Calculated properties

- Gd<sub>3</sub>CmZr<sub>4</sub>O<sub>14</sub> [#166]: DFT-r2SCAN volume per atom 14 Å³ per atom
- gold(I) chloride [#141]: r²SCAN+rVV10 volume per atom 24 Å³ per atom
- Y<sub>6</sub>Co<sub>2</sub>Ge [#71]: DFT-r2SCAN volume per atom 25 Å³ per atom
- Mo<sub>4</sub>Fe<sub>2</sub>Si<sub>5</sub> [#72]: DFT-r2SCAN volume per atom 13 Å³ per atom
- Ba<sub>2</sub>AuSi<sub>3</sub> [#70]: DFT-r2SCAN volume per atom 26 Å³ per atom
- post-spinel NaMn<sub>2</sub>O<sub>4</sub>: r²SCAN+U volume per atom 10 Å³ per atom
- Cs2LiGaCl6 [P-3m1]: r²SCAN+rVV10 volume per atom 26 Å³ per atom
- CmH<sub>2</sub>I [#166]: r²SCAN+rVV10 volume per atom 19 Å³ per atom
- Cs4CaSn3Cl12 [Im-3m]: r²SCAN+rVV10 volume per atom 33 Å³ per atom
- La<sub>6</sub>Ga<sub>2</sub>Ge [#71]: DFT-r2SCAN volume per atom 31 Å³ per atom
- Co₉NdSi₂ [I4₁/amd, No. 141]: DFT-r2SCAN volume per atom 12 Å³ per atom
- C<sub>5</sub>H<sub>8</sub>N<sub>4</sub>O<sub>4</sub> [#9]: r²SCAN+rVV10 volume per atom 9 Å³ per atom [lab value: volume 9.56 Å³/atom (293 K, diffraction)]